Q: What does LAK give for Pb2Sn4Se3Te3 (P2/m, No. 10) ((001)-plane biaxial strain: -1.2%)?
A: The calculated bandgap energy is 0.3 eV.

Task: estimate the DFT (PBE) result for Ag5Cl3Br2 (Immm).
Answer: calculated bandgap energy 0.8 eV

Measurements on In0.5Al0.5P (zincblende random alloy, F-43m) find a smallest direct gap of 2.6 eV (film, low-temperature optical absorption).
Q: What does hybrid DFT (HSE06) give for InAlP2 (P-4m2, No. 115) (uniaxial [110] strain of -1%)?
A: The calculated bandgap energy is 2.2 eV.

Measurements on MgGeO3 (Pbca) find an optical gap of 5.68 eV (polycrystal, 295 K, diffuse reflectance).
Q: What does HSE06@PBE give for perovskite MgGeO3?
A: The calculated bandgap energy is 4.7 eV.

Q: What does revPBE+D3(BJ) give for Sn5Ge11 (P3m1) (at 3 GPa)?
A: The calculated bandgap energy is 0.0 eV.

As measured, unstrained MoC (NaCl type, Fm-3m) has a band gap of 0 eV (a metal, no gap).
Q: What does optB88-vdW give for MoC (Cmcm) (on the lattice of MoB)?
A: The calculated bandgap energy is 0.0 eV.

Task: estimate the DFT (PBE) result for CuSn4 (Ccce, No. 68) (+2% biaxial strain parallel to (001), zero out-of-plane strain).
Answer: calculated bandgap energy 0.0 eV

In experiments on V (phase not stated), the band gap is 0 eV (metallic, no gap).
Task: estimate the PBE+SOC result for hexagonal close-packed V.
Answer: calculated bandgap energy 0.0 eV

Q: What does LAK give for YLaAl2O6 (R3, No. 146) (fixed YLuAl2O6 cell)?
A: The calculated bandgap energy is 5.0 eV.

Q: What does DFT (PBE) give for a sheet of TaS2 (on the lattice of HfS2)?
A: The calculated bandgap energy is 0.0 eV.

Q: What does GW (G0W0@PBE) give for Ga4TeSe3 (P3m1, No. 156) ((0001)-plane biaxial strain: -2%)?
A: The calculated bandgap energy is 1.2 eV.

Q: What does PBE+SOC give for WCu (R-3m, No. 166)?
A: The calculated bandgap energy is 0.0 eV.

Task: estimate the HSE06@PBE result for Ag6Cl5I (Cmmm, No. 65).
Answer: calculated bandgap energy 1.9 eV

Task: estimate the r2SCAN+rVV10 result for HfZr2Nb2O10 (R-3m, No. 166) ((0001)-plane biaxial strain: +2%).
Answer: calculated bandgap energy 0.0 eV

Experimentally, Si0.5Ge0.5 (alloy, amorphous) has an optical gap of 1.43 eV (film, hydrogenated a-Si,Ge:H, about 50 at.% Ge, magnetron sputtered, Tauc plot).
Task: estimate the DFT (PBEsol) result for SiGe (P3m1, No. 156) ((0001)-plane biaxial strain: +1%).
Answer: calculated bandgap energy 0.3 eV

Task: estimate the HSE03 result for NaKNiF4 (I4mm, No. 107) ((001)-plane biaxial strain: +2.4%) (remark: doubtful: the step to a band edge, which was taken from another method's bands, may not hold here).
Answer: calculated bandgap energy 5.2 eV